Calculated properties

Co5Ga2Mn(100) slab (space group I4/mmm), 10.0 Å slab | GAM (remark: doubtful: it includes the strain energy of another functional's geometry) | surface formation energy 2.0 J m⁻²
Ag2Al2Ba(100) slab (space group I4/mmm), 4.4 Å slab | mBEEF (remark: doubtful: it includes the strain energy of another functional's geometry) | surface formation energy 0.8 J m⁻²
GeS3Sc4(100) slab (space group I4/mmm), 13.1 Å slab | vdW-DF-C09 | average DOS within approximately ±0.2 eV of the Fermi level 0.411 states/eV per atom
Mo5Nb5W2 (space group C2/m), neutral Mo monovacancy (V(Mo)) (next to 2 Mo and 6 Nb), supercell of 36 atoms | r2SCAN | average DOS within approximately ±0.4 eV of the Fermi level 0.659 states/eV per atom
Co4Ga3Ge(110) slab (space group P4/mmm), 4.0 Å slab | PBEsol | magnetic moment per atom 0.2 μ_B/atom
EuFe2Si2(101) slab (space group I4/mmm), 3.6 Å slab | HSE06 | calculated E_gap 0.0 eV
CaAuAs (space group P-6m2), (11-20) surface, 6.5 Å film | r2SCAN (remark: doubtful) | electron work function 3.8 eV
CsRbSnI6 (space group F-43m) | PBEsol+U | calculated largest gap near EF 2.053 eV | calculated HOMO-LUMO energy gap ΔEHL 0.093 eV
Cd4S3Se2Zn(010) slab (space group Cm), 8.2 Å slab | vdW-DF-cx | CBM depth below vacuum 4.1 eV
TiNb5 (space group Cmmm), (100) surface, 4.6 Å film | PBEsol | surface formation energy 2.2 J m⁻²
MgO6Y2Zr (space group P21/c) | PBEsol | calculated largest gap near EF 4.487 eV | calculated HOMO-LUMO energy gap ΔEHL 4.487 eV
Ag2GeS2Te(010) slab (space group Imm2), 17.8 Å slab | HSE06 | ionization potential (IP) 5.5 eV
copper metasilicate (CuSiO3) (space group Pmma), P replacing O (P(O)) (2-fold site), substituted fraction x = 1/18 | DD-RSH-CAM (remark: not the ground state) | calculated HOMO-LUMO energy gap ΔEHL 2.866 eV | net μ_spin per cell 7 μB | highest spin magnetic moment among all atomic sites 0.929 μB
strontium pyrophosphate (Sr2P2O7) (space group C2/m) | AM05 | mean atomic volume 15 Å³ per atom; vs experiment: Sr2P2O7 (Pna21): volume = 14.42 Å³/atom (diffraction)
Mg12RhIn3 (space group P4/mmm), neutral H interstitial, 32-atom cell | r2SCAN+D3(BJ) | average DOS within approximately ±0.4 eV of the Fermi level 0.391 states/eV per atom
S3Se2SnTeW2, free-standing 2D crystal | r2SCAN+rVV10 (remark: doubtful) | electron work function 5.0 eV
VW4Si3 (space group I4/mcm) | PBEsol (remark: without LO-TO splitting) | highest-frequency Γ mode without LO–TO splitting 517 cm^-1
AgCu3Ni(11-20) slab (space group R3m), 6.5 Å slab | PBEsol | surface formation energy 1.6 J m⁻²
CsGaP(100) slab (space group Immm), 5.8 Å slab | PBEsol (remark: doubtful: the run may have ended in a false, metastable or unconverged electronic or spin state) | calculated E_gap 0.0 eV
Al4N5Sc (space group I-4m2) | HSE06 | calculated largest gap near EF 3.837 eV | calculated HOMO-LUMO energy gap ΔEHL 3.837 eV; vs experiment: Al0.8Sc0.2N (alloy, P63mc): band gap = 5.0 eV (film, absorption edge from spectroscopic ellipsometry)
Cu2ZnSnSe4 (space group I-42m), Mg substituting for Cu, 1 in 8 | HSE06 | calculated HOMO-LUMO energy gap ΔEHL 0.000 eV
MoO2Sc(10-10) slab (space group R-3m), 4.4 Å slab | PBEsol (remark: doubtful) | average DOS within approximately ±0.2 eV of the Fermi level 0.292 states/eV per atom
stannite copper zinc germanium selenide, In replacing Zn (In(Zn)), substituted fraction x = 1/4 | vdW-DF3-opt1 (remark: doubtful: it includes the strain energy of another functional's geometry) | ΔE_sub 0.6 eV
AlGaTi (space group I41/amd), neutral Al monovacancy (V(Al)), supercell of 24 atoms | HSE06 | average DOS within approximately ±0.4 eV of the Fermi level 0.360 states/eV per atom
K3Nb2O9Ti (space group P-3m1), neutral Nb monovacancy (V(Nb)), 30-atom simulation cell, with respect to the elemental phases | LDA (remark: doubtful: it includes the strain energy of another functional's geometry) | defect formation enthalpy ΔHf 17.3 eV
N3Ti2Zr2(001) slab (space group C2/m), 10.2 Å slab | HSE12 (remark: doubtful: it includes the strain energy of another functional's geometry) | surface formation energy 2.1 J m⁻²
BaAu2InSn (space group P4/nmm), (110) surface, 9.8 Å film | TASK | calculated E_gap 0.0 eV
FIrS (space group P3m1), free-standing 2D crystal, 2 ML | rVV10 (remark: doubtful) | ionization potential (IP) 4.9 eV
SbSnTe3 (space group P21/m) | rVV10 | E_form -0.2 eV/atom
CeNi2P2(100) slab (space group I4/mmm), 7.8 Å slab | PBEsol+SOC | average DOS within approximately ±0.2 eV of the Fermi level 1.617 states/eV per atom | highest spin magnetic moment among all atomic sites 0.655 μB | largest magnitude of the atomic orbital moment μL 0.733 μB
CaGa2Sr, thin (010)-oriented layer, thickness ≈ 8 Å, indices referred to the ordered cell, Ba substituted for the outermost Ca | vdW-DF-C09 | electron work function 1.5 eV
S4V5 (space group I4/m), C replacing S (C(S)), substituted fraction x = 1/12 | r2SCAN | average DOS within approximately ±0.4 eV of the Fermi level 0.598 states/eV per atom